Th$_4$N$_2$Sb$_2$SO in C222, orthorhombic; hybrid DFT (HSE06); volume 22.7 Å³/atom
ZnGa$_2$SnO$_6$ in P$\bar{6}$m2, hexagonal; r2SCAN+D3(BJ); volume 11.4 Å³/atom
Sc$_2$TeS in R3m, rhombohedral; DFT (PBEsol); volume 20.3 Å³/atom
HfTiNi$_2$Si$_2$ in R3m, rhombohedral, -1% biaxial strain parallel to (0001); hybrid DFT (HSE06); volume 14.7 Å³/atom
Nb$_2$MoSiGe$_5$ in C2, monoclinic; DFT (PBEsol); volume 15.3 Å³/atom
tantalum pentoxide (Ta$_2$O$_5$) in Pmma, orthorhombic; DFT (PBEsol); volume 12.4 Å³/atom [observed: Ta2O5 (Pmmm): volume 12.73 Å³/atom (diffraction)]
gamma′-NbCo$_3$, ε_[001] = -0.8%, uniaxial; DFT (PBEsol); volume 11.5 Å³/atom
Au$_3$Al in Immm, orthorhombic; DFT (PBEsol); volume 16.7 Å³/atom
AuSb$_4$ in I4$_1$/a, tetragonal; DFT (PBEsol) (remark: doubtful: it relaxed to a cell whose proportions differ from the given one's by over 8%); volume 26.0 Å³/atom
Mo$_6$SnPb in Pm$\bar{3}$, cubic, -0.75% biaxial strain parallel to (001); PET-OMAD-S (machine-learned potential); volume 16.3 Å³/atom
NpPt in Cmcm, orthorhombic; hybrid DFT (HSE06); volume 23.6 Å³/atom
UPO in P4/nmm, tetragonal; PBEsol+U; volume 15.1 Å³/atom
NbAlHfN₃ in P3̄m1, ordering with P3̄m1 symmetry, 33% of pairs unlike; DFT (r2SCAN); volume 10.3 Å³/atom
Zr$_6$MoWN$_{12}$ in Cm, monoclinic, ε_[010] = +1%, uniaxial; DFT (PBEsol); volume 12.3 Å³/atom
TiV$_2$Ta$_3$Ge$_3$ in Amm2, orthorhombic; PET-OMat-S (machine-learned potential); volume 15.8 Å³/atom
Sr$_4$Au$_3$Sb in I4/mmm, tetragonal; hybrid DFT (HSE06); volume 29.7 Å³/atom
TaTi3C2Ge2 in Pmm2, +1.6% uniaxial strain along [001]; DFT (PBEsol); volume 14.1 Å³/atom
Ga$_6$AlNSb$_6$ in Imm2, orthorhombic; HISS; volume 25.1 Å³/atom
BaMoCl6 in R-3; DFT (PBEsol); volume 27.6 Å³/atom
Hf$_3$CdHg$_2$Ga$_6$ in C2/m, monoclinic, pressure: 3 GPa; DFT (r2SCAN); volume 17.6 Å³/atom
ZrMn$_6$GaPb$_5$ in P$\bar{6}$m2, hexagonal; DFT (PBEsol) (remark: not the ground state); volume 17.4 Å³/atom
Cd2MgS3 in Cc; DFT (PBEsol); volume 24.0 Å³/atom
PtCo3Ni in R3m, -1.5% uniaxial strain along [010]; HSEsol; volume 12.4 Å³/atom
B2 uranium arsenide; DFT (r2SCAN); volume 22.2 Å³/atom [observed: UAs (Fm-3m): volume 23.96 Å³/atom (diffraction)]